Simulation summary

compound  space group  case  functional  remark  result  expt.
LiInO2  I41/amd  -1.5% biaxial strain in the (001) plane  GGA-PBEsol  -  min. optical phonon freq. at Γ (imag. as negative) 121.7 cm^-1; ⟨ε_∞⟩ 4.322; static refractive index n(0) averaged over directions 2.079; n_e − n_o 0.005  -
orthorhombic ordered W0.5Mo0.5  Cmmm  (001) plane strained biaxially by -1.2%  LAK  -  calculated E_g 0.00 eV  -
face-centered cubic Co  -  -  DFT-LDA  -  cell volume per atom 10.2 Å3/atom  volume 11.13 Å³/atom (diffraction)
cubic Mo-Ga compound MoGa7  Fm-3m  -  PET-OMat-S (machine-learned potential)  -  heat of formation 0.10 eV atom⁻¹  -
S5 Se1 Ta1 W2  -  two-dimensional (2D) nanosheet  DFT-LDA  -  calculated E_g 0.00 eV  -
orthorhombic Hg1 Mg3 S1 Te3  Pmm2  -  GGA-PBEsol  -  unit cell dimension a 4.452 Å; length of lattice vector b 8.957 Å; lattice constant c 6.184 Å; ρ 4.635 g cm⁻³; average nearest-neighbor distance ⟨d_NN⟩ 2.628 Å; min. S–1NN distance 2.445 Å  -
orthorhombic yttrium scandium indium nitride YScIn2N4  Pmm2  uniaxially strained by +0.8% along [100]  optB86b-vdW  -  energy relative to the unstrained structure 0.718 meV/atom; uniaxial stress (tension positive) 2.389 GPa  -
orthorhombic titanium vanadium oxide TiVO4  Cmmm  -  r²SCAN  -  electronic DOS in a window of about ±0.2 eV centered on the Fermi energy 0.437 states/eV per atom; spin polarization near the Fermi level 100 %; largest single-site spin moment (m_max) 1.039 μ_B  -
orthorhombic ordered Zr0.5Ti0.5Si  Pmn2_1  (001) plane strained biaxially by -4.5%  PET-OMAD-S (machine-learned potential)  -  cell volume per atom 14.9 Å3/atom  -
AgCuO  P4322  -  GGA-PBEsol  -  heat of formation -0.26 eV atom⁻¹  -
cubic ordered Mg0.75Zn0.25O  Pm-3m  [001]–[110] shear strain: +2.4%  rigid-ion Morse (force field)  -  energy relative to the unstrained structure 1.851 meV/atom; shear stress 2.626 GPa  -
tetragonal magnesium hafnium oxide MgHfO3  P4mm  -  GW (G0W0@PBE)  -  calculated E_g 3.48 eV  -
trigonal C2 Si1 Ti1  P3m1  -  AM05  doubtful  directionally averaged hole effective mass (harmonic mean) 0.709 m_e  -
Ba3ZrSn2O9  P4/mmm  on the lattice of Ba3ZrTi2O9  HSE  -  calculated direct band gap 4.434 eV  -
orthorhombic tin molybdenum sulfide SnMoS4  Imma  pressurized to 1 GPa  WC  -  calculated E_g 0.00 eV  -
monoclinic ordered ZrS1.25Se0.75  Cm  -  SevenNet-0 (machine-learned potential)  -  heat of formation -1.43 eV atom⁻¹  -
rhombohedral indium gallium zinc oxide InGaZnO4  R3m  uniaxially strained by -1.5% along [0001]  CHGNet 0.3.0 (machine-learned potential)  -  energy relative to the unstrained structure 1.175 meV/atom; uniaxial stress (tension positive) -2.005 GPa  -
trigonal calcium zinc nitride CaZn2N2  P-3m1  same cell size and shape as SrZn2N2  GGA-PBE  doubtful: the gap is so narrow that the bands may be inverted  directionally averaged hole effective mass (harmonic mean) 0.118 m_e  -
GaAl  Pm-3m  -  SCAN  -  cell volume per atom 16.8 Å3/atom  -
monoclinic Ge1 Mg2 O6 Si1  Cm  -  GGA-PBE  -  calculated E_g 3.17 eV  -
3R-MoSSe  R3m  -1% biaxial strain in the (0001) plane  PBE+D3(BJ)  -  static relative permittivity 14.2  -
cubic copper selenide Cu2Se  Pn-3m  -  GLLB-SC  -  conduction-band effective mass 0.29 m_e  -
Na2CuF4  P21/c  +1.5% biaxial strain in the (100) plane  PBE+D3  -  total magnetic moment per atom 0.14 μB/atom  -
orthorhombic barium titanium oxide BaTiO3  Cmcm  pressurized to 4 GPa  r²SCAN  -  cell volume per atom 12.9 Å3/atom  BaTiO3 (R3m) at ambient pressure: volume 12.83 Å³/atom (diffraction)